According to DFT (r2SCAN), zinc-blende silver monobromide ((001) in-plane biaxial strain of +1.5%, no out-of-plane cell relaxation) has a computed band-gap energy of 1.51 eV. In experiments on AgBr (Fm-3m), the band gap is 2.69 eV (an indirect gap, at 4.2 K, by optical absorption, on a pure crystal).

At the HSE06@PBE level, Al₃In₂Y₃N₈ in Cm (-2.4% isotropic strain within the (001) plane) shows a computed band-gap energy of 2.41 eV.

According to r2SCAN0, rutile-type vanadium difluoride (+1% isotropic strain within the (001) plane) has a computed band-gap energy of 4.25 eV.

At the HSE06@PBE level, Al₂GaN₂P in P2₁ ([100] axis strained uniaxially by +2%) shows a computed band-gap energy of 3.53 eV.

At the SCAN level, lonsdaleite (C) in P63/mmc shows a computed band-gap energy of 3.71 eV. Experiment gives C (diamond, Fd-3m) a band gap of 5.5 eV (298 K).

According to DFT (r2SCAN), V₂SeS in Imm2 has a computed band-gap energy of 0.00 eV.

At the DFT-PBE level, Al₃Ga₂P₅ in I-4m2 shows a computed band-gap energy of 1.59 eV.

According to DFT (LDA), In2PAs in F-43m (-2.4% biaxial strain in the (001) plane, other dimensions held) (remark: doubtful: the gap is so narrow that the bands may be crossed or inverted) has a computed band-gap energy of 0.12 eV.

According to optB88-vdW, B2 FeCo in Pm-3m has a computed band-gap energy of 0.00 eV. As measured, FeCo (phase not stated) has a band gap of 0 eV (metallic, no gap).

According to optB88-vdW, Sc₂GaInN₄ in I-4 (pressurized to 10 GPa) has a computed band-gap energy of 2.86 eV.

At the HSE06@PBE level, ZnSnSi₂O₆ in C2/c shows a computed band-gap energy of 4.23 eV.

According to r2SCAN+rVV10, Pb₂Si₆C₇Ge in P3m1 has a computed band-gap energy of 0.00 eV.

According to DFT (r2SCAN), Co₇Sc₄Ge₆ in Im-3m ([111] axis strained uniaxially by +1.6%) has a computed band-gap energy of 0.00 eV.

According to DFT (r2SCAN), Al₆N₅As in R32 has a computed band-gap energy of 1.10 eV.

According to DFT-PBEsol, ZnGeTi₂O₆ in R3 (-1% isotropic strain within the (0001) plane) has a computed band-gap energy of 1.26 eV.

At the HSE06@PBE level, potassium silicofluoride in Fm-3m (+1% isotropic strain within the (111) plane) shows a computed band-gap energy of 10.37 eV. Experiment gives unstrained K2SiF6 (Fm-3m) an optical gap of 9.6 eV (powder, 7.3 K, exciton peak in synchrotron VUV luminescence excitation spectrum).

At the PBE0@PBE level, NbTaAg₂O₆ in R3 shows a computed band-gap energy of 4.35 eV.

According to B3LYP, TiSnSr₂O₆ in P4/mmm (initialized in the P4mm phase) has a computed band-gap energy of 3.63 eV.

According to HSE06@PBE, NbTaLi₂O₆ in Fm-3m has a computed band-gap energy of 3.84 eV.

At the r2SCAN+rVV10 level, In₄Te₂SeS in P3m1 shows a computed band-gap energy of 0.39 eV.

At the DFT-PBE level, Mo₂LiNaO₄ in C2/m (-1.6% isotropic strain within the (100) plane) shows a computed band-gap energy of 0.00 eV.

At the DFT (LDA) level, Ga₆N₅P in Cm (uniaxially strained by +4.5% along [010], zero transverse strain) shows a computed band-gap energy of 0.00 eV.

According to DFT-PBE, m-lanthanum orthoniobate (+1% isotropic strain within the (010) plane) has a computed band-gap energy of 3.63 eV. When LaNbO4 (C2/c) is measured, the optical gap is 4.35 eV (from a fit that allows for excitons, at an unstated temperature, by diffuse reflectance, on a powder).

According to GW (G0W0@PBE), cubic perovskite lead metastannate has a computed band-gap energy of 2.68 eV. Experiment gives PbSnO3 (Fd-3m) a band gap of 2.8 eV (powder, UV-vis diffuse reflectance).